First-principles data

| Compound | Symmetry | System | Theory | Remark | Result | experimental value |
|---|---|---|---|---|---|---|
| tetragonal CaNiGeH | P4/nmm | biaxially strained by +1% in the (100) plane, cell otherwise fixed | GGA-PBEsol | - | density of states within about 0.2 eV of the Fermi level 0.351 states/eV per atom; energy relative to the unstrained cell 1.060 meV/atom; mean in-plane stress, positive in tension 1.353 GPa | - |
| zinc blende BP | - | under uniaxial strain of -2% in the [110] direction | GGA-PBE | - | density 3.000 g/cm³; mean distance to the nearest neighbour 1.950 Å; shortest distance from B to its first shell of neighbours 1.950 Å; longest distance from B to its first shell of neighbours 1.967 Å; mean transverse strain 0.225 % | unstrained BP (cubic, F-43m): density = 2.97 g/cm³ (theoretical density) |
| hexagonal Mg2ZnO3 | P-6m2 | under uniaxial strain of +2.4% in the [1-100] direction | MACE-MPA-0 (machine-learned potential) | - | volume 11.5 Å³/atom | - |
| CoFe | Pm-3m | +3% uniaxial strain along [111] | rSCAN | - | net magnetic moment 2.43 μB/atom | unstrained CoFe (CuZn type, Pm-3m): saturation moment per atom = 2.35 μB (0 K, ordered state) |
| HfMo3N4 | P-3m1 | -4.5% biaxial strain in the (0001) plane | r²SCAN | - | volume 9.7 Å³/atom | - |
| CoNiRu | Imm2 | - | GGA-PBEsol | - | density 10.78 g/cm³; mean distance to the nearest neighbour 2.479 Å; lattice constant a 2.554 Å; lattice constant b 3.529 Å; lattice constant c 7.472 Å; mean distance from the Ru site to its 12 nearest neighbours 2.513 Å | - |
| tetragonal LaVO2S | P4/mmm | - | r²SCAN | doubtful | net magnetic moment 0.38 μB/atom | - |
| trigonal AuCuSn2 | P-3m1 | - | GGA-PBE | - | lattice constant a 4.310 Å; lattice constant c 5.335 Å; density 9.635 g/cm³; mean distance to the nearest neighbour 2.719 Å; shortest distance from Cu to its first shell of neighbours 2.668 Å; longest distance from Cu to its first shell of neighbours 2.770 Å | a = 4.26, c = 5.269 Å (single crystal, X-ray diffraction) |
| MoReS4 | - | sheet, +0.8% biaxial strain in its plane | GGA-PBE | - | work function 4.44 eV | - |
| Ta2Te3S | - | nanosheet, using the Mo2Te3S cell parameters | GGA-PBEsol | - | density of states within about 0.2 eV of the Fermi level 0.909 states/eV per atom | - |
| TeMoO6 | - | nanosheet | GGA-PBE | doubtful | work function 8.41 eV | - |
| trigonal NbTiSe3Te | P3m1 | biaxially strained by +1.5% in the (0001) plane, cell otherwise fixed | r²SCAN | doubtful: the average over energy may be far from the value at the Fermi level itself, and can even change the other way | density of states within about 0.2 eV of the Fermi level 0.871 states/eV per atom | - |
| monoclinic Hf2ZrNbN4 | P2/m | - | SevenNet-0 (machine-learned potential) | without LO-TO splitting | highest zone-center phonon frequency 524 cm-1 | - |
| cubic perovskite YAlO3 | Pm-3m | - | GGA-PBEsol | - | volume 9.9 Å³/atom | YAlO3 (P63/mmc): volume = 12.34 Å³/atom (diffraction) |
| TaSi2C3 | P3m1 | +1% biaxial strain in the (0001) plane, other dimensions held | r²SCAN | - | density of states within about 0.2 eV of the Fermi level 0.329 states/eV per atom | - |
| InTi2N MAX phase | - | - | MACE-MPA-0 (machine-learned potential) | - | volume 14.6 Å³/atom | - |